First-principles data

HfZr2Ti3N6 (space group Cm) by LDA (VWN) => N(E) within ~0.4 eV of EF 0.376 states/eV per atom
actinium nitride (space group P6₃mc), ε_biax = +1.5% in the (0001) plane by DFT-r2SCAN => strain perpendicular to the (0001) plane -2.651 %
GeSe2, sheet by PW91 => heat of formation -0.13 eV/atom
CoFeB₂ (space group Pmc2₁) by DFT-PBEsol => volume per atom 7.6 Å³ per atom
Zn₃Cd₂SeTe₄ (space group R3m), -1.6% uniaxial strain parallel to [1-100] by DFT (LDA) => calculated E_gap 0.39 eV
Hg3S2Te (space group C2), +3.6% biaxial strain in the (100) plane by PBE+D3(BJ) => energy difference ΔE with respect to the unstrained lattice 8.109 meV per atom, direction-averaged in-plane stress σip (positive for tension) 1.224 GPa
w-aluminum nitride, +2% uniaxial strain parallel to [11-20] by DFT (LDA) => energy difference ΔE with respect to the unstrained lattice 3.979 meV per atom, uniaxial stress (+ tensile, − compressive) 6.166 GPa
Sn₂ZnCdO₆ (space group R3), ordering with R3 symmetry, 100% of pairs unlike by DFT-PBEsol => configurational energy relative to the ordered R3 structure containing 46% unlike pairs 5.149 meV per atom
Zr₂HfO₆ (space group Immm) by HSE06@PBE => calculated E_gap 5.52 eV
Sn₂SiGe₃ (space group Imm2), +1% biaxial (001) strain at constant perpendicular cell length by RPBE => N(E) within ~0.2 eV of EF 0.047 states/eV per atom
Zr₂ScKO₆ (space group Pmm2) by SCAN => calculated direct gap Eg,dir 3.874 eV
CoFe₂Mn (space group P3m1) by MACE-MPA-0 (machine-learned potential) => G_VRH 74.51 GPa, Young's modulus (Voigt–Reuss–Hill average) 187.2 GPa, elastic constant C11 260.0 GPa, elastic constant C12 105.3 GPa, elastic constant C13 26.96 GPa, elastic constant C33 312.5 GPa
Ta₂SrBaO₆ (space group P4/mmm), -0.8% uniaxial strain parallel to [100] by PET-MAD-S 1.6 (machine-learned potential) => volume per atom 13.3 Å³ per atom
cubic SrTiO3 (space group Pm-3m), +4.5% biaxial strain in the (001) plane, other dimensions held by DFT (LDA) => energy difference ΔE with respect to the unstrained lattice 61.89 meV per atom, direction-averaged in-plane stress σip (positive for tension) 16.97 GPa
hafnium germanate (space group Cmmm) by DFT-r2SCAN => calculated direct gap Eg,dir 2.263 eV
AlZrTaC3 (space group C2/c) by PW91 => N(E) within ~0.4 eV of EF 0.201 states/eV per atom, E − E(Imm2 ordering) 6.929 meV per atom
trigonal Te (space group P3221) by DFT-r2SCAN => G_VRH 11.45 GPa, Young's modulus (Voigt–Reuss–Hill average) 27.84 GPa, elastic constant C11 20.75 GPa, elastic constant C12 5.35 GPa, elastic constant C13 16.85 GPa; vs measured: shear modulus = 16.67 GPa (A8, approximate), Young's modulus = 41 GPa, C11 = 33 GPa (single crystal), C12 = 9 GPa (single crystal, 293 K, ultrasonic), C13 = 24.9 GPa (trigonal, single crystal, constant electric field)
face-centered cubic palladium by DFT (LDA) => elastic constant C44 78.55 GPa, polycrystalline Poisson's ratio ν (Hill average) 0.389, aggregate compressional wave velocity VP 4.903 km/s, S-wave velocity of the polycrystalline material 2.090 km/s, Debye characteristic temperature from elastic data 290.5 K; vs measured: C44 = 71.2 GPa (0 K, low-temperature limit), Poisson's ratio = 0.394 (fcc, 298 K, annealed), longitudinal speed of sound = 4.64 km/s (cubic, 0 K), transverse speed of sound = 1900 m/s (fcc), Debye temperature = 274 K (fcc)
TaZrSi₂ (space group Pmmm) by MACE-MPA-0 (machine-learned potential) => frequency of the lowest Γ-point optical mode (negative values denote imaginary frequencies) -107.1 cm⁻¹
Sn₃Mn₃SiO₈ (space group Cmc2₁) by PBE+U => volume per atom 19.7 Å³ per atom
Cd₄SSeTe₂ (space group Pm) by DFT-PBE => frequency of the lowest Γ-point optical mode (negative values denote imaginary frequencies) 27.34 cm⁻¹
FeCrI₄ (space group Cm) by vdW-DF2 => volume per atom 35.7 Å³ per atom
forsterite (Mg2SiO4) (space group Pnma), +0.75% uniaxial strain along [100] by DFT-r2SCAN => unit-cell parameter a 10.24 angstrom, unit-cell edge length b 5.950 angstrom, cell parameter along the c axis 4.742 angstrom, mass per unit volume 3.235 g/cc, average nearest-neighbor distance ⟨dNN⟩ 1.756 angstrom, shortest Mg nearest-neighbour distance 2.053 angstrom; vs measured: Mg2SiO4 (Pnma): a = 10.203, b = 5.982, c = 4.752 Å (295 K, diffraction, on the paper's own axes); Mg2SiO4 (forsterite, Pnma): density = 3.27 g/cm³ (single crystal, synthetic, grown from boric acid flux)
RuCo2NiSi8 (space group Cm) by DFT-PBEsol => unit-cell parameter a 12.75 angstrom, unit-cell edge length b 3.791 angstrom, cell parameter along the c axis 6.663 angstrom, mass per unit volume 5.253 g/cc, average nearest-neighbor distance ⟨dNN⟩ 2.314 angstrom, β (conventional cell) 99.44 °
GaB2Sb2P (space group Amm2) by r2SCAN+rVV10 => heat of formation 0.48 eV/atom
H2O (space group C2221) by PBE+D4 (remark: doubtful: it includes the strain energy of another functional's geometry) => heat of formation -1.04 eV/atom; vs measured: H2O (ice, P63/mmc): formation enthalpy = -292.05 kJ/mol (298 K)
Ti₃SrBa₂O₉ (space group P-3m1), -3% uniaxial strain parallel to [11-20] by vdW-DF2 => effective mass of electrons 0.61 m₀
SnCuO₂ (space group P4mm) by DFT (LDA) => K0 46 GPa
Ni3Ag3Sn2 (space group P-4m2), -1% biaxial strain in the (110) plane by DFT-PBE => volume per atom 15.9 Å³ per atom
Hf₂SrPbO₆ (space group Fm-3m) by DFT (LDA) => volume per atom 13.5 Å³ per atom
MoNbN₂ (space group P-6) by DFT-PBEsol => mass per unit volume 8.286 g/cc, average nearest-neighbor distance ⟨dNN⟩ 2.038 angstrom, unit-cell parameter a 5.122 angstrom, cell parameter along the c axis 5.737 angstrom
GaIn₂AlN₄ (space group Cm) by DFT-PBE (remark: doubtful) => static dielectric constant 12.3